Simulation summary

Crystal & Space group & System & Method & Remark & Result & measured \\
\hline
zinc tin bromide (ZnSnBr$_{6}$) & R$\bar{3}$ & - & HSE06 & - & calculated E$_{g}$^dir 1.792 eV & - \\
Ni-Ag-Al compound NiAgAl$_{2}$ & R3m & -3% biaxial strain parallel to (0001) & MACE-MPA-0 (machine-learned potential) & - & energy relative to the unstrained structure 16.39 meV per atom; average of the two in-plane principal stresses (tension taken as positive) -6.367 GPa & - \\
MnPBr & Pca2$_{1}$ & spin polarization neglected & r²SCAN & doubtful & DOS within ~0.4 eV of E$_{F}$ 1.208 states/eV per atom & - \\
W-Ir-Co-Al compound WIrCoAl & P4mm & - & GGA-PBEsol & - & average volume per atom 13.0 Å^3/atom & - \\
ordered AlTe$_{0.25}$Se$_{0.25}$S$_{0.5}$ & P3m1 & - & MACE-MPA-0+D3(BJ) (machine-learned potential) & - & heat of formation -0.63 eV atom⁻¹ & - \\
Mg$_{2}$AsCl & R3m & external pressure of 2 GPa & GGA-PBE & - & average volume per atom 25.3 Å^3/atom & - \\
strontium niobium carbide (SrNb$_{2}$C$_{2}$) & P2/m & -2% biaxial strain parallel to (001) & GGA-PBEsol & - & DOS within ~0.2 eV of E$_{F}$ 0.650 states/eV per atom; energy relative to the unstrained structure 7.632 meV per atom; average of the two in-plane principal stresses (tension taken as positive) -3.417 GPa & - \\
ordered AlP$_{0.75}$As$_{0.25}$ & P$\bar{4}$m2 & - & GGA-PBE & - & effective mass of electrons 0.32 m₀ & - \\
ordered In$_{0.75}$Ga$_{0.25}$N & Pm & uniaxial strain ∥ [010]: -0.8% & GGA-PBEsol & - & energy relative to the unstrained structure 0.514 meV per atom; axial stress under uniaxial loading (tensile positive) -1.350 GPa & - \\
ordered W$_{0.75}$Mo$_{0.25}$O$_{3}$ & I4mm & external pressure of 6 GPa & GGA-PBEsol & - & average volume per atom 13.5 Å^3/atom & - \\
Ru-Ir-Cu-Al compound RuIrCuAl & P4mm & - & SevenNet-l3i5 (machine-learned potential) & - & heat of formation -0.18 eV atom⁻¹ & - \\
Co & Fm-3m & spins alternating (001) planes & WC & - & magnetization M 0.00 μB per atom & Co (close-packed cubic, Fm-3m): saturation moment per atom = 1.7 μB \\
NbTiCaBaO$_{6}$ & P4mm & external pressure of 15 GPa & LAK & - & Fermi-level density of states 0.198 states/eV per atom & - \\
Ni & Fm-3m & - & r²SCAN & - & elastic stiffness coefficient c$_{12}$ 170.5 GPa; elastic stiffness coefficient c$_{44}$ 144.7 GPa; maximum local spin moment 0.752 μ_B; ν (Hill average) 0.288; speed of sound (longitudinal, polycrystalline) 6.197 km/s; aggregate shear-wave velocity V$_{S}$ 3.379 km/s & C12 = 147.3 GPa (cubic, single crystal, 298 K), C44 = 122 GPa (single crystal, 298 K, zero magnetic field), ordered moment = 0.62 μB (for Ni, neutron scattering), Poisson's ratio = 0.31 (293 K), longitudinal speed of sound = 5.83 km/s, transverse speed of sound = 3 km/s (polycrystal, 295 K) \\
hafnium tantalum oxide (HfTa$_{2}$O$_{6}$) & P$\bar{3}$m1 & constrained to the HfZr$_{2}$O$_{6}$ lattice & GGA-PBE & - & DOS within ~0.2 eV of E$_{F}$ 0.417 states/eV per atom & - \\
HfSnS$_{2}$Se$_{2}$ & P2/m & - & rev-vdW-DF2 & - & calculated bandgap energy 0.00 eV & - \\
Al4HfGeSi2O14 & Cm & - & GGA-PBEsol & - & calculated bandgap energy 3.86 eV & - \\
GaC$_{2}$N & Pmm2 & - & GGA-PBEsol & - & heat of formation 0.62 eV atom⁻¹ & - \\
Ca-Ga compound Ca$_{3}$Ga & Fm$\bar{3}$m & - & r²SCAN & - & calculated bandgap energy 0.00 eV & - \\
BaGeO$_{2}$S & P4/mmm & - & MACE-MPA-0 (machine-learned potential) & - & elastic stiffness coefficient c$_{44}$ 44.37 GPa; ν (Hill average) 0.264 & - \\
copper oxide (CuO) & Cmcm & external pressure of 1 GPa & LDA & - & average volume per atom 10.0 Å^3/atom & CuO (C2/c) at ambient pressure: volume = 10.13 Å³/atom (diffraction) \\
ZrSiO4 & I41/amd & +1.5% biaxial strain in the (100) plane & GGA-PBE & - & average volume per atom 11.4 Å^3/atom & unstrained ZrSiO4 (I41/amd): volume = 10.91 Å³/atom (diffraction) \\
SnTi3S8 & P-4 & on the lattice of SnTi3Se8 & r²SCAN & - & calculated bandgap energy 1.76 eV & - \\
ordered Si$_{0.5}$Ge$_{0.25}$Sn$_{0.25}$ & R3m & (0001) in-plane biaxial strain of -3.6%, no out-of-plane cell relaxation & GGA-PBEsol & - & DOS within ~0.2 eV of E$_{F}$ 0.152 states/eV per atom; average v$_{F}$ 4.836 10⁵ m/s; energy relative to the unstrained structure 34.78 meV per atom; average of the two in-plane principal stresses (tension taken as positive) -6.693 GPa & - \\
NbPI & P$\bar{6}$m2 & +0.5% biaxial strain parallel to (0001) & LDA & - & DOS within ~0.2 eV of E$_{F}$ 1.004 states/eV per atom & - \\
ordered Hf$_{0.5}$Zr$_{0.5}$GeO$_{4}$ & P$\bar{4}$m2 & - & SevenNet-l3i5 (machine-learned potential) & - & average volume per atom 11.0 Å^3/atom & - \\
zirconium silicide (ZrSi$_{3}$) & I4/mmm & constrained to the ZrGa$_{3}$ lattice & GGA-PBE & - & DOS within ~0.2 eV of E$_{F}$ 0.531 states/eV per atom; average v$_{F}$ 5.323 10⁵ m/s & - \\
indium gallium aluminum phosphide (InGaAlP$_{3}$) & P3m1 & - & GGA-PBEsol & - & lowest zone-center optical phonon frequency (negative if imaginary) 56.78 cm⁻¹ & - \\
BiSrO$_{2}$I & Cmcm & uniaxial ε_[100] = -1.5%, ε$_{⊥}$ = 0 & GGA-PBEsol & - & effective mass of electrons 0.53 m₀ & - \\
magnesium chloride (MgCl$_{2}$) & P4$_{2}$/mnm & - & GGA-PBEsol & - & calculated E$_{g}$^dir 4.545 eV & MgCl2 (R-3m): band gap = 9.2 eV \\
MgPbS2 & P4/mmm & - & GGA-PBEsol & - & average volume per atom 22.2 Å^3/atom & - \\
rhombohedral Bi & R-3m & - & PET-OMat-S (machine-learned potential) & - & average volume per atom 36.7 Å^3/atom & volume = 34.99 Å³/atom (4 K, diffraction) \\